First-principles data

GGA-PBE gives orthorhombic Li3TaO4 (lithium orthotantalate) (Pmn2_1, orthorhombic) (+0.5% uniaxial strain along [001]) a conduction-band effective mass of 0.68 m_e.
GGA-PBE gives Rb4SnPtBr12 (P-3m1) a conduction-band effective mass of 0.59 m_e.
GGA-PBE predicts that Pb3Zr2TiO9 (Amm2) (at 4 GPa) (remark: doubtful) has a conduction-band effective mass of 1.77 m_e.
GGA-PBEsol predicts that SnWO5 (Pm) (+1.6% biaxial strain in the (001) plane, other dimensions held) (remark: doubtful) has a conduction-band effective mass of 0.57 m_e.
revTPSS gives PbSrTi2O6 (P4/mmm) (remark: doubtful) a conduction-band effective mass of 0.62 m_e.
rev-vdW-DF2 gives trigonal Sn4PtS10 (P-3m1, trigonal) a conduction-band effective mass of 0.49 m_e.
PBE+D3 predicts that rhombohedral ordered ZnSe0.2Te0.8 (R3m, rhombohedral) has a conduction-band effective mass of 0.10 m_e.
DFT-LDA gives rhombohedral Na2NbBiO6 (R3, rhombohedral) (remark: doubtful) a conduction-band effective mass of 0.60 m_e.
GGA-PBE gives tetragonal ordered Sn0.5Si0.5C (P-4m2, tetragonal) (-0.8% uniaxial strain along [100]) a conduction-band effective mass of 0.31 m_e.
PBE+D3(BJ) predicts that trigonal ordered GaTe0.5Se0.5 (P3m1, trigonal) (-2.4% biaxial strain in the (0001) plane) (remark: doubtful) has a conduction-band effective mass of 0.11 m_e.
GGA-PBEsol gives monoclinic ordered CsPbCl1.5Br1.5 (Cm, monoclinic) (-1.6% biaxial strain in the (100) plane) a conduction-band effective mass of 0.26 m_e.
GGA-PBEsol gives monoclinic ordered Ba0.5Sr0.5TiO3 (Pm, monoclinic) (+1.6% biaxial strain in the (100) plane) a conduction-band effective mass of 0.59 m_e.
GGA-PBEsol gives RbAgO (P4/nmm) a conduction-band effective mass of 0.64 m_e.
GGA-PBEsol gives tetragonal ZrSe2 (zirconium diselenide) (P4_2/nmc, tetragonal) (remark: doubtful: the result may have an error that comes from the set-up or the analysis) a conduction-band effective mass of 0.16 m_e.
GGA-PBEsol predicts that Mg4Ta2S9 (P-3c1) has a conduction-band effective mass of 0.47 m_e.
GGA-PBEsol gives monoclinic BaSeO (Cc, monoclinic) a conduction-band effective mass of 0.51 m_e.
GGA-PBEsol gives tetragonal YSc2InN4 (I-4m2, tetragonal) a conduction-band effective mass of 0.28 m_e.
As measured, Zn2InGaO5 (P63/mmc) has an electron mass of 0.2 m_e (Seebeck coefficient against carrier density). GLLB-SC predicts that hexagonal Zn2InGaO5 (P6_3/mmc, hexagonal) has a conduction-band effective mass of 0.26 m_e.
optB88-vdW gives tetragonal HgBr (mercurous bromide) (I4/mmm, tetragonal) a conduction-band effective mass of 0.34 m_e.
r2SCAN meta-GGA gives anhydrite (calcium sulfate) (+1.6% uniaxial strain along [100], other dimensions held) a conduction-band effective mass of 0.52 m_e.
r2SCAN meta-GGA predicts that monoclinic MgZn2O3 (Cm, monoclinic) (+3.6% biaxial strain in the (100) plane) has a conduction-band effective mass of 0.25 m_e.
DFT-LDA predicts that a sheet of SnPtS4 (+2% uniaxial strain along a shortest lattice vector) has a conduction-band effective mass of 0.50 m_e.
r2SCAN meta-GGA predicts that cubic BeSO4 (beryllium sulfate) (F-43m, cubic) has a conduction-band effective mass of 0.69 m_e.
r²SCAN+rVV10 predicts that orthorhombic Pb2BiNbO6 (Pmm2, orthorhombic) (at 6 GPa) has a conduction-band effective mass of 0.46 m_e.
GGA-PBE predicts that rhombohedral LiHTa2O6 (R3, rhombohedral) has a conduction-band effective mass of 1.52 m_e.
GGA-PBE gives CrCoO3 (R3c) (remark: not the ground state; doubtful) a conduction-band effective mass of 2.39 m_e.
GGA-PBEsol gives a sheet of SnPtS2Se2 a conduction-band effective mass of 0.48 m_e.
GGA-PBEsol predicts that hexagonal ordered Ge0.5Si0.5O2 (P6_3mc, hexagonal) has a conduction-band effective mass of 0.49 m_e.
PBE+D3(BJ) gives CsNaF2 (R-3m) a conduction-band effective mass of 0.43 m_e.
r2SCAN meta-GGA predicts that LiNbO3-type lithium tantalate (-1.5% uniaxial strain along [11-20]) has a conduction-band effective mass of 0.99 m_e.
rSCAN gives trigonal ordered Sn0.2Si0.8C (P3m1, trigonal) (+4.5% uniaxial strain along [11-20], other dimensions held) a conduction-band effective mass of 0.45 m_e.
DFT-LDA gives Al4As3Sb (R3m) (+2.4% biaxial strain in the (10-10) plane) (remark: doubtful: the gap is so narrow that the bands may be inverted) a conduction-band effective mass of 0.08 m_e.